- La4RuAg [F-43m]: r2SCAN formation energy per atom -0.3 eV per atom
- CsThSe2 (0001) [P63/mmc]: r2SCAN+rVV10 surface formation energy 0.5 J/m²
- GeAsSe [Pnna]: HSE06 calculated lowest direct bandgap 2.38 eV, calculated Eg^SOC 2.25 eV
- α-lithia: HSE06 calculated band gap 6.6 eV [measured: band gap = 8.0 eV (single crystal)]
- Ag2ZrTeO6 (11-23) [R-3]: the study of adsorption in HSE06 (starting from r2SCAN's structures) HSE06 adsorption energy of H2O -0.77 eV, HSE06 adsorption energy of NH3 -0.93 eV, H2O adsorption energy minus NH3 adsorption energy with the HSE06 hybrid functional 0.16 eV
- Ti2TlC (0001) [P63/mmc]: PBEsol workfunction 4.4 eV
- PaV3O6 [R3]: HSE06 largest atom-resolved magnetic moment 2.07 μ_B, magnetization 0.20 T, FM stabilisation energy against the most favourable competing order -41 meV per magnetic atom
- MgTa2N3 (11-20) [P63/mcm]: r2SCAN surface formation energy 2.4 J/m²
- ZnAlSbTe [R3m]: HSE06 calculated band gap 1.9 eV
- SrCu2Ga [R-3m]: r2SCAN+rVV10 elongation ratio of the Wulff shape 1, degree of flatness of the equilibrium particle shape 1.204, fraction of the Wulff shape covered by the predominant {hkl} family 32 %, average surface energy γ_avg of the Wulff particle 1.12 J/m², formation energy of a 5 nm nanoparticle -0.084 eV per atom, sphericity of the Wulff shape 0.95
- Ca8Ta11NbO38 [P2]: r2SCANh calculated band gap 4.1 eV
- ZrSi2O6 [C2/c], interstitial antimony: r2SCAN, against HSE06's band edges defect donor level below the conduction band edge 2.18 eV, defect acceptor level above the valence band edge 5.12 eV, ionisation energy of the defect's deepest level with respect to the closer band edge 2.99 eV
- LaRu4Sb12 [Im-3]: r2SCAN total magnetic moment per atom 0.0 Bohr magnetons per atom
- spinel CdRh2O4 (100): r2SCAN surface formation energy 1.7 J/m²
- Sr7Mg16CdO24 [Fmm2]: r2SCAN total magnetic moment per atom 0.0 Bohr magnetons per atom
- Li7W5O16 [P1]: r2SCAN+U largest atom-resolved magnetic moment 0.61 μ_B, magnetization 0.00 T, FM stabilisation energy against the most favourable competing order -15 meV per magnetic atom
- Hf3AlGe5 [Amm2]: r2SCAN total magnetic moment per atom 0.0 Bohr magnetons per atom
- Li2NiMnTi2O8 [C2/m]: r2SCAN+U shear modulus 71 GPa, Young's modulus E 181 GPa
- Mg4CdSe5 [Cmc21], ion: Mn2+: a hybrid's calculation of manganese's light (HSE06 ΔSCF on r2SCAN+U's structure, scaled to measurement) emission energy Eem of Mn²⁺ 2.244 eV
- GeW2O8 [P2/c]: HSE06 calculated lowest direct bandgap 4.38 eV, calculated Eg^SOC 4.23 eV, volumetric mass density 7.67 g/cc, formation energy with respect to competing phases 133 meV/atom
- LiYGe [P-62m]: PBEsol incompressibility 64 GPa
- Sc4C2Se [Cmcm]: r2SCAN surface energy for the energetically favored orientation and termination 0.88 J/m², Φ (lowest-energy face, lowest-energy termination) 2.86 eV
- ThHg2 [P63/mmc]: r2SCAN calculated band gap 0.0 eV
- Sr4Ir6O19 [I23]: PBEsol formation energy per atom -1.5 eV per atom
- Pt5Zn6 [Immm]: r2SCAN formation energy per atom -0.6 eV per atom
- alpha-ScO(OH) [Pnma]: HSE06 calculated lowest direct bandgap 6.62 eV
- cubic cadmium telluride: DD-RSH-CAM calculated Eg (DD-RSH-CAM) 1.97 eV [measured: band gap = 1.5 eV (sphalerite, at Γ)]
- ZnIn2SnO6 [R3], cobalt incorporated on the indium sublattice: r2SCAN, against HSE06's band edges defect donor level below the conduction band edge 1.36 eV, defect acceptor level above the valence band edge 2.76 eV, ionisation energy of the defect's deepest level with respect to the closer band edge 1.36 eV
- CdGeSbAs [Cc]: derived from HSE06, and from the study of doping limits (r2SCAN+rVV10, against HSE06's band edges) energy difference between the n-type and p-type doping limits 1.03 eV
- Sc3BC3 [P4/mmm]: r2SCAN total magnetic moment per atom 0.0 Bohr magnetons per atom
- BiTh3Te2 [P4/mmm]: r2SCAN+rVV10 volumetric mass density 11.09 g/cc, formation energy with respect to competing phases 14 meV/atom, cohesion energy 5.52 eV per atom, N(EF) 0.50 per eV per atom
- AuCu3-type UGe3: r2SCAN+rVV10 largest atom-resolved magnetic moment 1.71 μ_B, magnetization 0.00 T, magnitude of the spin polarisation of the Fermi-level density of states 0.00 %, FM stabilisation energy against the most favourable competing order -85 meV per magnetic atom